Simulation summary

formula  symmetry  case  functional  remark  result  lab value
r-boron nitride  R3m, #160  under uniaxial strain of -2% in the [11-20] direction  r²SCAN+rVV10  -  volume 8.6 Å^3/atom  unstrained BN (F-43m): volume 5.91 Å³/atom (diffraction)
barium copper sulfide Ba2Cu3S5  Cmmm, #65  +3% (001) biaxial strain, out-of-plane dimension fixed  N12  -  theoretical bandgap 0.00 eV  -
Ta-Pt-Ni compound TaPt2Ni  I4/mmm, #139  -  EAM (force field)  doubtful: it relaxed to a cell whose proportions differ from the given one's by over 8%  lowest optical-branch frequency at the BZ center (negative for an imaginary mode) 95.07 cm^-1  -
Ti3Fe6In2Ga  Immm  -  r²SCAN  doubtful  ΔH_mix relative to TiFe2In (Fm-3m) and TiFe2Ga (Fm-3m) -11.62 meV atom⁻¹; Hill-averaged Poisson ratio 0.376; longitudinal sound velocity vl (polycrystalline) 4.637 km s⁻¹; S-wave velocity of the polycrystalline material 2.067 km s⁻¹; elastic Debye temperature θD 284.5 K  -
Pd-Hg compound Pd5Hg  C2/m, #12  -  HISS  -  theoretical bandgap 0.00 eV  -
ordered Sr3Si0.5Ge0.5O  Imm2, #44  2 GPa  GGA-PBEsol  -  lowest optical-branch frequency at the BZ center (negative for an imaginary mode) 13.35 cm^-1  -
ordered InPSTe2.5Se0.5  P1, #1  under uniaxial strain of +0.5% in the [010] direction  HSE  -  theoretical bandgap 1.43 eV  -
FeCo3Pd2  P2/m  -  r²SCAN  -  lowest optical-branch frequency at the BZ center (negative for an imaginary mode) 75.94 cm^-1  -
Sc-Au-Zn compound Sc3Au2Zn  P4/mmm, #123  -  r²SCAN  -  formation enthalpy -0.73 eV atom⁻¹  -
sodium tin oxide Na2Sn2O5  C2/m, #12  -  r²SCAN  without LO-TO splitting  maximum zone-center phonon frequency (no LO-TO splitting) 838 cm^-1  -
lithium ruthenium fluoride LiRuF6  P312, #149  -  PBEsol+U  -  volume 12.0 Å^3/atom  -
Au-In compound Au3In  P4/mmm, #123  -  r²SCAN  -  lowest optical-branch frequency at the BZ center (negative for an imaginary mode) 45.71 cm^-1  -